DFT results

PdPt2Te3 (space group Cmc21) was studied in r2SCAN meta-GGA (remark: doubtful: it includes the strain energy of another functional's geometry), where its enthalpy of formation equals -0.26 eV atom⁻¹.
Within non-SCC DFTB (tight binding), spinel Si3N4 is found to have an energy relative to the I-43d phase of 708.5 meV per atom.
ordered CdS0.5Se0.5 (space group P-4m2) (sheared by +3.6% between the [100] and [001] axes) was studied in DFT (PBEsol) (remark: without LO-TO splitting), where its highest Γ-point phonon frequency equals 253 cm^-1.
Within r2SCAN meta-GGA, PdSe (space group P63/mmc) (uniaxial strain ε = +1% along [0001]) is found to have a Fermi-surface average of vF of 4.423 10⁵ m/s, an energy difference ΔE with respect to the unstrained lattice of 0.494 meV per atom and a uniaxial stress (tension positive) of 0.893 GPa.
NaLaTi2O6 (space group P4/mmm) (sheared by +3.6% between the [100] and [001] axes) was studied in WC, where its theoretical energy band gap equals 1.90 eV.
Within DFT (PBEsol), BaSc2ZrO6 (space group P21/c) is found to have an average Ba-site bond length (4 nearest neighbors) of 2.689 Å.
LuAlO3 (space group R-3c) was studied in DFT (PBEsol), where its ρ equals 8.404 g/cc, its mean NN distance equals 1.944 Å, its cell parameter a equals 5.231 Å, its c lattice constant equals 12.50 Å and its average Lu-site bond length (3 nearest neighbors) equals 2.179 Å. As measured, LuAlO3 (perovskite, Pnma) has a density of 8.34 g/cm³ (single crystal).
Within DFT-LDA, ordered GaTe0.5Se0.5 (space group P-6m2) ((0001) in-plane biaxial strain of -2.4%) is found to have a volume per atom of 25.8 A^3/atom.
Ca2Zn3Se2Te3 (space group R3m) was studied in HSE06 hybrid DFT, where its theoretical energy band gap equals 1.37 eV.
A sheet of ZrSe2 was studied in r2SCAN meta-GGA, where its in-plane ⟨Y2D⟩ equals 68.01 N/m.
CuSe (space group P63/mmc) (NiAs-type before relaxation) was studied in MACE-MPA-0 (machine-learned potential) (remark: doubtful: it includes the strain energy of another functional's geometry), where its energy relative to the P63/mmc phase equals 76.66 meV per atom.
Within HSE06@PBE, NaNO2 (space group Imm2) (sheared by +1.5% between the [001] and [100] axes) is found to have a theoretical direct band gap of 4.569 eV. In the lab, unstrained NaNO2 (Imm2) shows an optical gap of 3.22 eV (77 K, optical absorption onset).
Within DFT-LDA, KBiO2 (space group P4mm) is found to have an enthalpy of formation of -1.44 eV atom⁻¹.
ThPd2Si2 (space group I4/mmm) ((001) in-plane biaxial strain of +0.8%) was studied in AM05, where its volume per atom equals 17.5 A^3/atom.
MgAlCH (space group P4/mmm) (uniaxial strain ε = -0.75% along [110]) was studied in SevenNet-0 (machine-learned potential) (remark: doubtful: it relaxed to a cell whose proportions differ from the given one's by over 8%), where its volume per atom equals 9.6 A^3/atom.
Within DFT (PBEsol), Zr2WTaSi4 (space group Pm) (remark: doubtful: it includes the strain energy of another functional's geometry) is found to have an enthalpy of formation of -0.59 eV atom⁻¹.
IrMo2Al (space group P4/mmm) was studied in DFT (PBEsol), where its enthalpy of formation equals -0.21 eV atom⁻¹.
Within PET-OMat-S (machine-learned potential), ZnSbS (space group Pnma) is found to have an enthalpy of formation of -0.27 eV atom⁻¹.
YAlO3 (space group R-3c) (uniaxial strain ε = +1.5% along [0001]) was studied in DFT (PBEsol) (remark: doubtful), where its lowest Γ-point phonon frequency excluding acoustic modes (imaginary reported as negative) equals -51.51 cm^-1.
Within SCAN, h-BN ((0001) in-plane biaxial strain of -1.5%) (remark: doubtful) is found to have a direction-averaged hole mass mh (harmonic mean) of 0.938 m_0.
BiAuH2F2 (space group R3m) was studied in PBE+D3(BJ), where its theoretical energy band gap equals 0.00 eV.
Within CHGNet 0.3.0 (machine-learned potential), MgAg2In (space group Fm-3m) is found to have a volume per atom of 19.4 A^3/atom.
ordered Sn0.1Si0.9 (space group R3m) (keeping the GeSi9 lattice) was studied in DFT (PBE), where its DOS within ~0.2 eV of EF equals 0.081 states/eV per atom.
Within DFT-LDA, PdFe (space group Pm-3m) (remark: not the ground state) is found to have a net magnetization of 1.65 Bohr magnetons per atom. Experiment gives Fe0.5Pd0.5 (alloy, Fm-3m) a saturation moment per atom of 1.586 μB.
ordered Ga0.25Al0.75As0.75P0.25 (space group R3m) was studied in DFT (PBEsol), where its transverse sound velocity vt of the polycrystalline aggregate equals 3.325 km s⁻¹ and its ΘD (elastic) equals 391.6 K.
Within PET-OMat-S (machine-learned potential), FeCoB2 (space group I-4m2) is found to have a single-crystal elastic constant C44 of 168.3 GPa, a VRH Poisson's ratio of 0.269, a polycrystalline longitudinal sound velocity of 8.045 km s⁻¹, a transverse sound velocity vt of the polycrystalline aggregate of 4.520 km s⁻¹ and a ΘD (elastic) of 751.8 K.
Within DFT (PBE), Mg2Ni3P (space group R-3m) (uniaxial strain ε = +0.5% along [0001]) is found to have a cell parameter a of 4.982 Å, a c lattice constant of 10.91 Å, a ρ of 5.433 g/cc, a mean NN distance of 2.439 Å, a minimum first-shell coordination distance d_min of P of 2.318 Å and a distance from phosphorus to the furthest atom in its first coordination sphere of 2.318 Å. When unstrained Mg2Ni3P (R-3m) is measured, a = 4.971, c = 10.961 Å (X-ray diffraction).
Within r2SCAN meta-GGA, ScAlO3 (space group R3c) is found to have a direction-averaged hole mass mh (harmonic mean) of 1.104 m_0.
Within MACE-MPA-0 (machine-learned potential), Cs2AgSbI6 (space group P4/mmm) is found to have an enthalpy of formation of -0.96 eV atom⁻¹.
Within PET-OMat-S+D3(BJ) (machine-learned potential), rock-salt BaSe (under 2 GPa) is found to have a volume per atom of 34.4 A^3/atom. Experimentally, BaSe (Fm-3m) at ambient pressure has a volume of 35.94 Å³/atom (diffraction).
Within SevenNet-0 (machine-learned potential), Hg4SSe3 (space group Pm) is found to have an enthalpy of formation of -0.19 eV atom⁻¹.
anatase HfO2 (space group I41/amd) was studied in MS2 (remark: doubtful: it includes the strain energy of another functional's geometry), where its enthalpy of formation equals -3.69 eV atom⁻¹. When HfO2 (phase not stated) is measured, the formation enthalpy is -1118 kJ/mol, or -3.862 eV/atom (298 K).